Calculated properties

With HSE06@PBE, we obtain for Ga4Se3S (P3m1) a theoretical minimum vertical band gap of 1.734 eV.
Calculations on ellisite (Tl3AsS3) (R3m) (2 GPa) with r2SCAN yield a theoretical minimum vertical band gap of 1.056 eV.
With PBEsol, we obtain for KYGa2Sb2 (Pmm2) (3 GPa) a theoretical band gap Eg of 0.00 eV.
Calculations on La3ScAl2O9 (P4/mmm) with PBE yield a heat of formation of -3.30 eV atom⁻¹.
Calculations on 2H-CuAlO2 (P63/mmc) with MACE-MPA-0 (machine-learned potential) yield a bulk modulus K of 168 GPa. In the lab, CuAlO2 (R-3m) shows a bulk modulus of 200 GPa (high-pressure X-ray diffraction).
Calculations on zinc-blende ZnSe (F-43m) (-4.5% biaxial strain parallel to (001), zero out-of-plane strain) with GW (G0W0 from PBEsol) yield a theoretical minimum vertical band gap of 2.438 eV. When ZnSe (F-43m) is measured, the band gap is 2.7 eV (p-type).
With PBEsol, we obtain for LuCu2Tl (Fm-3m) a volume of 17.1 Å³/atom.
Calculations on LaPbAlSnO6 (F-43m) with r2SCAN (remark: doubtful) yield an electron effective mass m* of 0.85 mₑ.
Calculations on Zr2Ni (I4/mcm) (4.5 GPa) with r2SCAN yield a D(E) averaged from about 0.2 eV below to about 0.2 eV above EF of 0.880 states/eV per atom.
With PBE, we obtain for Li2PbIn (Cmcm) a density of 6.508 g/cm^3 and a mean nearest-neighbor separation of 2.995 Å.
With PW91, we obtain for In4AlSb5 (I-4) a heat of formation of -0.15 eV atom⁻¹.
Calculations on Ba2TiTaO6 (P4/mmm) with PBE yield a D(E) averaged from about 0.2 eV below to about 0.2 eV above EF of 0.237 states/eV per atom, a Hill shear modulus of 101.1 GPa, a polycrystalline Young's modulus (Hill) of 251.6 GPa, a second-order elastic constant C11 of 317.8 GPa, a second-order elastic constant C12 of 97.34 GPa and a second-order elastic constant C13 of 92.35 GPa.
Calculations on RbNaLi2Cl6 (Pmm2) (1.5 GPa) with PBE+D3 (remark: doubtful: it relaxed to a cell whose proportions differ from the given one's by over 8%) yield a volume of 22.0 Å³/atom.
Calculations on γ-Si3N4 (Fd-3m) (+0.5% equibiaxial strain in (001)) with PBE yield a volume of 8.5 Å³/atom. As measured, unstrained Si3N4 (P63/m) has a volume of 10.40 Å³/atom (295 K, diffraction).
Calculations on wurtzite GaP (P6_3mc) with BLYP (remark: without LO-TO splitting) yield a highest optical phonon frequency at Γ of 337 1/cm. As measured, GaP (F-43m) has a highest zone-centre phonon of 366 cm⁻¹ (300 K, infrared reflectivity).
With GW (G0W0 from PBE), we obtain for 4H-SiC (P6_3mc) (+1.6% [1-100] uniaxial strain) a theoretical minimum vertical band gap of 4.215 eV. Experiment gives unstrained SiC (3C, F-43m) a smallest direct gap of 5.8 eV (X5v-X1c critical point transition, assigned with band calculation, reflectivity).
With rev-vdW-DF2, we obtain for WTiSe4 (P-6m2) a volume of 21.2 Å³/atom.
With r²SCAN+D3(BJ), we obtain for BiSbCl3I3 (P3) an electron effective mass m* of 0.51 mₑ.
Calculations on an isolated sheet of WTe2 (isotropic in-plane strain of +2%) with WC yield an EA of 3.95 eV.
With AM05, we obtain for NiCu3 (Cmmm) a D(E) averaged from about 0.2 eV below to about 0.2 eV above EF of 0.505 states/eV per atom and a mean Fermi velocity ⟨vF⟩ of 5.477 10⁵ m/s.
Calculations on SnGe (P6_3mc) (+1.2% [0001] uniaxial strain) with LDA (remark: without LO-TO splitting) yield a highest optical phonon frequency at Γ of 239 1/cm.
Calculations on Cd7SnS4Se4 (Cmmm) with MACE-MPA-0 (machine-learned potential) yield a lowest ω_opt(Γ) (< 0 if imaginary) of -45.58 1/cm.
Calculations on 3R delafossite YCuO2 (+1% [0001] uniaxial strain) with PBE yield a theoretical minimum vertical band gap of 2.721 eV.
With LDA, we obtain for GeSi3 (P-4m2) a volume of 20.2 Å³/atom.